Crystal	Space group	Case	Theory	Remark	Result	measured
Ti2TaGe	P4/mmm	-	PET-MAD-S 1.6 (machine-learned potential)	-	softest optical mode frequency at q = 0 (negative if unstable) 142.9 cm-1	-
BaNb6AgO9	I212121	far pair	optPBE-vdW	-	N(E) within ~0.4 eV of EF 0.356 states/eV per atom	-
AgCuAl2Te4	I-42m	-	HSE06	-	calculated Eg^dir 1.482 eV; directionally averaged hole effective mass (harmonic mean) 0.297 m_e	-
VW	-	(001) slab, parent-cubic {110} orientation, thickness of about 9 Å, with replacement of the outermost vanadium by hafnium	LDA	-	N(E) within ~0.2 eV of EF 1.007 states/eV per atom	-
Zr6Si2O15F	P1	dopants close together	r2SCAN	doubtful	net spin magnetic moment per cell 2 μ_B	-
Mg3La3Au2In	P31m	Al substituting for Mg, 1 in 9	HSE06	-	N(E) within ~0.4 eV of EF 0.581 states/eV per atom	-
SrOs2O6	P-31m	-	PBEsol	-	K0 100 GPa	-
Ti2Mn3Te4	Cm	-	MACE-MPA-0 (machine-learned potential)	-	K0 42 GPa	-
ordered NaBr0.5Cl0.5	P4/mmm	-	PBEsol	-	mean atomic volume 24 Å³ per atom	-
ordered Ge0.5Si5.5C	Cm	point defect V_C⁰ (site 1 of 2), 28-atom supercell, referenced to the pure elements	HSE06	doubtful: it includes the strain energy of another functional's geometry	formation enthalpy 1.1 eV	-
Pu (plutonium)	Fddd	(010) slab, slab thickness = 6.9 Å	r2SCAN+SOC	doubtful: it includes the strain energy of another functional's geometry	surface energy 1.9 J m⁻²	-
Sc2S2Te	Immm	(010) slab, slab thickness = 10.1 Å	EV93	-	ionisation energy 5.2 eV	-
TiIrPdCu	F-43m	point defect Ru_Ir, substituted fraction x = 1/8	PBEsol	-	cell length a 6.031 Å; ⟨d⟩ from the doped site to its 8 NNs 2.602 Å; ΔV_atom/V_atom -0.161 %	-
RbAgHgTe2	C2/m	(100) slab, slab thickness = 6.9 Å	PBEsol	-	calculated band gap 0.8 eV	-
Hf6RuAl2	P-62m	point defect Ru_Al⁰, 27-atom simulation cell	LAK	-	N(E) within ~0.4 eV of EF 0.876 states/eV per atom	-
ordered BiSbS0.5Te2.5	P2/m	-	rev-vdW-DF2	-	formation enthalpy -0.2 eV/atom	-
IrIn5	Pmma	point defect V_In⁰ (site 3 of 4), 24-atom simulation cell	HSE06	-	N(E) within ~0.4 eV of EF 0.347 states/eV per atom	-
RuPt	P-6m2	(11-20) slab, slab thickness = 6.9 Å	PBEsol	-	N(E) within ~0.2 eV of EF 1.513 states/eV per atom	-
ordered In0.8Ga0.2P0.8As0.2	I-4m2	(100) slab, slab thickness = 8.2 Å	PET-MAD-S 1.6 (machine-learned potential)	-	surface energy 0.7 J m⁻²	-
MgHfBi	P4/nmm	(100) slab, slab thickness = 4.3 Å	r2SCAN	-	nearest-neighbor distance averaged over all atoms 3.009 Å; slab thickness between the outermost nuclei 3.027 Å; shortest interatomic distance 2.947 Å	-
Ba2TaN3	C2/c	(001) slab, slab thickness = 13.2 Å	r2SCAN	-	calculated Eg^dir 2.318 eV	-
Ti2TaMo6	C2/m	-	r2SCAN+SOC	doubtful: it includes the strain energy of another functional's geometry	formation enthalpy -0.1 eV/atom	-
PdNi3GeSi3	R3	point defect Au_Pd, substituted fraction x = 1/4	PBEsol	-	substitution energy 2.0 eV	-
HfV6Ga6	Immm	point defect v_V⁰ (site 1 of 2), 26-atom simulation cell	r2SCAN	-	N(E) within ~0.4 eV of EF 0.805 states/eV per atom	-
Co4NiCu2	R3m	(11-20) slab, slab thickness = 3.7 Å	r2SCAN	-	surface energy 2.3 J m⁻²	-
Ga3AlNP3	P3m1	Zn substituting for Ga (next to 1 N), 1 in 12	HSE06	-	calculated ε(lowest unoccupied) − ε(highest occupied) 0.000 eV	-
NbWAl10	P312	point defect Si_Al (site 2 of 5), substituted fraction x = 1/40	PBEsol	-	substitution energy 0.0 eV	-
HgZn3Te4	Cm	-	HSE06	-	calculated band gap 1.4 eV	-
14H-PbI2	P3m1	sheet, 4 layers	LDA	-	calculated Eg^dir 2.111 eV	PbI2 (R-3m): band gap 2.8 eV (film, 2 layers, scanning tunnelling spectroscopy)
ordered Zn0.625Cd0.375S	Cm	-	HSE06	-	calculated band gap 2.8 eV	-
Mn2Fe5Co	I4mm	-	HSE06	-	magnetization M 2.8 μB/atom	-
KAuTe2	P4/mbm	(100) slab, slab thickness = 8.0 Å	SCAN+rVV10	doubtful: it includes the strain energy of another functional's geometry	surface energy 0.2 J m⁻²	-